r2SCAN+rVV10 predicts that ZnB2Se4 in Pban has a bulk modulus of 20 GPa.
r2SCAN gives PtSnO4 in Cmmm a volume of 11.5 Å³/atom.
r2SCAN gives cubic perovskite CuSrO3 a least plasma energy over polarisations of 4.86 eV, a ratio of the second-greatest to the greatest of the three principal plasma energies of 1, a share of sunlight that a flat surface absorbs of 32 %, a transmittance of daylight through a film 200 nm thick of 0.00 %, a plasmonic quality −ε1/ε2 at 555 nm of 1.03 and a reflectance at 555 nm of 63 %.
r2SCAN+U predicts that Cr3Fe2Bi3Pb4O16 in P3m1 has a largest atomic moment of 3.74 μB, a magnetisation of 0.00 T and a lead of parallel spins over the best other order of -37 meV per magnetic atom.
HSE06 gives Li2Ge2O5 in Imm2 a computed least direct gap of 4.60 eV.
HSE06 gives GeSi7O16 in Cmmm a computed band gap of 6.79 eV.
r2SCAN gives the (21-31) face of BiY in P-6m2 (remark: perhaps lowered by a distortion) a surface energy of 0.83 J/m2.
Boltzmann equation in PET-MAD, on a structure that the potential relaxed and DFT didn't gives AlLi6As3 in P63/m (temperature: 300) a mean width of the phonons, as a share of their frequency, at 300 K by the Boltzmann equation in a learned potential of 12.83 %.
r2SCAN+rVV10 gives SnHfS2 in P63/mmc a density of 6.57 g/cm³, an energy above competing phases of 157 meV/atom, a cohesive energy of 5.27 eV/atom and a states at Fermi level of 0.32 per eV per atom.
r2SCAN predicts that AlBeB in P-6m2 has a net magnetic moment of 0.00 μB/atom.
AMSET without the carriers' screening of phonons (r2SCAN's bands fitted to HSE06's, with spin-orbit coupling) gives AuCdCuSiTe4 in Pc a Seebeck coefficient with 10¹⁹ electrons per cm³ at 600 K by AMSET of -179 μV/K and a rate at which polar phonons scatter electrons in the pure crystal at 600 K of 28.5 per ps.
r2SCAN gives the (10-12) face of Hf4AlN3 in P63/mmc a work function of 3.26 eV.
HSE06 predicts that ordered BiTa1.5Nb1.5S6 in P-62m has a volume of 20.5 Å³/atom.
HSE06 gives wolframite-type TaGaO4 a formation energy of -2.53 eV/atom.
Measurements on GaAs (F-43m) find a band gap of 1.42 eV (zincblende, 300 K, spectroscopic ellipsometry). HSE06 predicts that zinc-blende GaAs in F-43m has a computed least direct gap of 1.36 eV.
r2SCAN gives the (112) face of Sr2Ba3Ge2N6 in C2/c a surface energy of 0.85 J/m2.
r2SCAN gives MoBa3N3 in P63/m a shear modulus of 21 GPa and a Young's modulus of 54 GPa.
r2SCAN+rVV10 gives LiVS2 in C2/m a formation energy of -1.39 eV/atom.
r2SCAN gives MnLa2BaS5 in I4/mcm a bulk modulus of 59 GPa.
r2SCAN+rVV10 predicts that Bi3O4F2 in P42/mnm has a plasma frequency along a of 1.84 eV, a plasma frequency along b of 1.84 eV, a plasma frequency along c of 1.38 eV and a highest plasma frequency of any direction of 1.84 eV.
LDA predicts that the (103) face of Pd3Se4 in C2/m has a work function of 5.35 eV.
r2SCAN, from the Fermi surface predicts that ZrScTe3 in R3m has a mean plasma frequency of 2.56 eV.
r2SCAN+U gives Ti3Mn5Ge2O20 in P2/m a bulk modulus of 244 GPa.
HSE06 gives LiCs2AsO3 in P21/m a formation energy of -1.64 eV/atom.
r2SCAN gives GaTmAs in Cmcm (spin-restricted) a volume of 22.0 Å³/atom.
r2SCAN+rVV10 predicts that TiZnO3 in R-3c has a net magnetic moment of 0.00 μB/atom.
anisotropic Eliashberg theory in r2SCAN gives Nb3BN in R-3 (spin-orbit: if heavy) a superconducting temperature by anisotropic Eliashberg theory in r2SCAN, with any correction for spin-orbit coupling of 7.0 K.
r2SCAN gives the (131) surface of LaPtSi2 in Cmcm a work function of 3.76 eV.
r2SCAN gives the (001) surface of Mg10N in C2/m a work function of 3.85 eV.
HSE06 predicts that TiGeO4 in I-4m2 (temperature: 300) has a lattice thermal conductivity along c at 300 K by the Boltzmann equation in HSE06 of 17.59 W/(m K).
r2SCAN predicts that Ni2SrGe in Pmmn has a net magnetic moment of 0.00 μB/atom.
In the lab, TaKO3 (Pm-3m) shows a band gap of 3.5 eV (n-type). G0W0 with spin-orbit coupling gives cubic TaKO3 a computed band gap of 3.76 eV.